Simulation summary

At the the study of a defect in DD-RSH-CAM (with r²SCAN's lattice and size correction) level, a La dopant on a Pb site in wulfenite (MoPbO<sub>4</sub>) (I4<sub>1</sub>/a, no. 88) shows a donor ionisation energy E<sub>C</sub> − E<sub>D</sub> calculated with DD-RSH-CAM of 0.97 eV and a DD-RSH-CAM depth of the defect's deepest level from the nearer band edge of 0.97 eV.
According to r²SCAN with the gap of HSE06, with independent particles, DySb<sub>2</sub>AsSe<sub>6</sub> (P2<sub>1</sub>/m, no. 11) has a k<sub>film</sub>(365 nm) of 2.50 and a n<sub>film</sub>(365 nm) of 3.81.
According to HSE06 hybrid DFT, Ga<sub>4</sub>ZnON<sub>4</sub> (P6<sub>3</sub>mc, no. 186) has a calculated energy band gap of 2.64 eV.
According to r2SCAN meta-GGA, GaGe<sub>8</sub>As (R3m, no. 160) has a bulk modulus of 71 GPa.
At the r2SCAN meta-GGA level, Zn<sub>7</sub>O<sub>6</sub>S (P6<sub>3</sub>, no. 173) shows an atomic volume of 12.7 Å³ per atom.
At the HSE06+D3 level, GaZnAgCs<sub>3</sub>Sb<sub>3</sub> (Pmn2<sub>1</sub>, no. 31) shows a density ρ of 5.93 g/cm3 and an energy relative to competing phases of 12 meV/atom.
According to r2SCAN meta-GGA, Sr4Bi3SbO12 (P-1) has a calculated min. direct gap of 1.62 eV.
According to optB86b-vdW, Ba<sub>2</sub>N (R-3m, no. 166) has a calculated energy band gap of 0.00 eV. In the lab, it shows a band gap of 0 eV (metallic, no gap).
According to r2SCAN meta-GGA, Ca<sub>6</sub>CBi<sub>2</sub> (P4/mmm, no. 123) has a net magnetization of 0.00 Bohr magnetons per atom.
According to r2SCAN meta-GGA, SnCu<sub>2</sub>CaO<sub>4</sub> (C2/m, no. 12) has a bulk modulus of 115 GPa.
At the r²SCAN+rVV10 level, BiO2 (C2/c) shows an atomic volume of 14.0 Å³ per atom. As measured, it has a volume of 13.98 Å³/atom (diffraction).
According to r²SCAN+rVV10 with the gap of G0W0 from r²SCAN, with independent particles, ThPt<sub>2</sub>Se<sub>4</sub> (I4<sub>1</sub>/a, no. 88) (gap: G0W0, wavelength: 248, period: 100, width: 30, height: 150) has a n<sub>film</sub>(248 nm) of 2.86 and a k<sub>film</sub>(248 nm) of 1.77.
At the r2SCAN meta-GGA level, Nb2B2C (R-3m) shows a logarithmic average phonon frequency ω<sub>log</sub> in r2SCAN of 29.2 meV, an intrinsic London penetration depth calculated with r²SCAN of 43 nm, a clean-limit coherence length (r2SCAN) of 41 nm, a spread of SC gap Δ(k) over the FS, r2SCAN of 37 %, a r2SCAN-calculated λ × mean-squared phonon energy of 1358 meV² and a thermodynamic critical magnetic field at 0 K of 140 mT.
At the HSE06 hybrid DFT level, ThCe<sub>3</sub>SrBa<sub>2</sub>RaAs<sub>8</sub> (C2/m, no. 12) shows a calculated energy band gap of 0.89 eV.
According to r2SCAN meta-GGA, AlHfMgB<sub>6</sub> (P6mm, no. 183) has an intrinsic resistivity at 300 K of 6.3 uOhm cm.
At the r²SCANh level, InSi<sub>2</sub>P (Pmn2<sub>1</sub>, no. 31) shows a calculated min. direct gap of 1.45 eV, a density ρ of 3.72 g/cm3 and an energy relative to competing phases of 47 meV/atom.